First-principles data

DFT (r2SCAN) gives cadmium zinc oxide (CdZnO2) [R3m, #160] an electron DOS mass m_de of 0.10 m₀, an effective DOS N_c (T = 300 K) of 8.3e+17 per cm³, a ΔE to next CB of 4.90 eV, an effective mass (holes) of 1.6 m₀, an effective hole mass for density of states calculations of 3.3 m₀ and an effective density of states for holes at room temperature of 1.5e+20 per cm³. DFT (r2SCAN) predicts that Ta4CoNi intermetallic [P4/mcc, #124] has a g(E_F) of 0.98 per eV per atom. DFT (r2SCAN) predicts that barium nickel carbide (Ba2NiC2) [P-3m1, #164] has a bulk elastic modulus of 57 GPa. r2SCAN+rVV10 predicts that cesium barium cadmium chloride (Cs3BaCd2Cl9) [P-3m1, #164] has an E_above_hull of 46 meV per atom, an energy of cohesion of 3.39 eV/atom and a density of 3.70 g/cc. r2SCAN+rVV10 predicts that CsLiTeI6 [P312] has an electric field gradient (EFG) V_zz at cesium nuclei of -4.89 ×10²¹ V/m², an EFG asymmetry parameter η at the Cs site of 0.00, an absolute value of the nuclear quadrupole coupling constant of cesium of 0.405 MHz, a highest-frequency Cs NQR line of 0.087 MHz, an electric field gradient (EFG) V_zz at lithium nuclei of 0.00 ×10²¹ V/m² and an electric field gradient (EFG) V_zz at tellurium nuclei of -0.118 ×10²¹ V/m². hybrid DFT (HSE06) predicts that strontium silver fluoride (SrAg2F6) [P21/m, #11] has a maximum absolute site-projected moment within Ag spheres of 0.60 μB and a maximum absolute site-projected moment within F spheres of 0.13 μB. DFT (r2SCAN) predicts that Mg5Au3 intermetallic [P63/mcm, #193] has a closest Mg–Au contact distance of 2.71 Å and a nearest-neighbour Mg–Mg distance of 2.80 Å. r2SCAN+rVV10 gives francium rubidium scandium bromide (Fr2RbScBr6) [Fm-3m, #225] a conduction-band effective mass of 3.10 m₀. DFT (r2SCAN) gives magnesium niobium boride (MgNbB4) [P6/mmm, #191] an average volume per atom of 9.4 Å3/atom. hybrid DFT (HSE06) predicts that K2Au2P2Se6 [C2/m, #12] has a computed direct gap E_g^dir of 1.88 eV, a computed fundamental gap including spin–orbit effects of 1.74 eV and a computed E_g^dir (with SOC) of 1.86 eV. As measured, K2Au2P2Se6 (C2/m) has a band gap of 1.93 eV (powder, 295 K, diffuse reflectance absorption edge). r2SCAN+rVV10 gives PtRhSe4 [P2/m] a mean atoms-in-molecules (AIM) charge on Pt of 0.13 e, a mean atoms-in-molecules (AIM) charge on Rh of 0.31 e and a mean atoms-in-molecules (AIM) charge on Se of -0.11 e. r2SCAN+rVV10 gives strontium lanthanum phosphide (SrLa5P6) [C2/m, #12] (remark: metallic, and in good metals electrons carry most of the heat) a Pugh's ductility index (B/G) of 2.02, a longitudinal wave speed c_L of 4.96 km/s, a S-wave velocity V_S of 2.71 km/s, an average sound speed v_avg of 3.03 km/s, a Debye temperature θ_D of 297 K and a minimum phonon thermal conductivity of 0.63 W/mK. r2SCAN+rVV10 predicts that strontium calcium manganese telluride (SrCaMnTe3) [Cmcm, #63] (remark: elastically unstable) has an elastic modulus c44 of -6.6 GPa, an elastic modulus c55 of 21.9 GPa and an elastic modulus c66 of 28.5 GPa. r2SCAN+rVV10 gives C12H30N8O6Pt [P-1, #2] a heat of formation of -0.40 eV/atom. r2SCAN+rVV10 predicts that CaPbZnCl6 [P-31c] has an occupied Cl 3p band centre relative to the VBM of -1.77 eV. DFT (r2SCAN) predicts that barium carbide (BaC8) [P6/mmm, #191] has an optical reflectivity R at 450 nm of 44 %, an optical reflectivity R at 550 nm of 58 %, an optical reflectivity R at 633 nm of 62 % and an optical reflectivity R at 650 nm of 63 %. r2SCAN+rVV10 gives manganese titanium telluride (MnTiTe4) [P2/m, #10] a magnetic moment per atom of 0.56 μB/atom. r2SCAN+U predicts that CrV(PO4)2F2 [P-1, #2] has a mean Cr Bader volume of 7.6 Å³, a mean V Bader volume of 6.1 Å³, a mean P Bader volume of 2.8 Å³, a mean O Bader volume of 14.8 Å³ and a mean F Bader volume of 12.9 Å³. r2SCAN+U+rVV10 predicts that Ca2YbCu2O4Br2 [I4/mmm, #139] has an electric field gradient (EFG) V_zz at bromine nuclei of -2.54 ×10²¹ V/m², an EFG asymmetry parameter η at the Br site of 0.03, an absolute value of the nuclear quadrupole coupling constant of bromine of 19.0 MHz and a highest-frequency Br NQR line of 9.48 MHz. DFT (r2SCAN) predicts that Ti4Ni2O [Fd-3m] has a real part of the dielectric function at 633 nm of 8.0 and an imaginary dielectric function ε_2(633 nm) of 20. DFT (r2SCAN) predicts that Cu3GeSe2S2 [Fmm2] has a heat of formation of -0.36 eV/atom. r2SCAN+rVV10 predicts that technetium tetrabromide [Pbca, #61] has a shear modulus G of 10.6 GPa, a modulus of elasticity of 26.0 GPa, a negative ratio of transverse to axial strain of 0.23, a density of 4.83 g/cc, a bulk modulus (K) of 15.2 GPa and a universal anisotropy factor A_U of 0.82. r2SCAN+rVV10 predicts that yttrium manganese indium telluride (YMnInTe3) [Pnma, #62] has a heat of formation of -0.93 eV/atom. DFT (r2SCAN) gives TmAgGe [P-62m] a g(E_F) of 0.099 per eV per atom.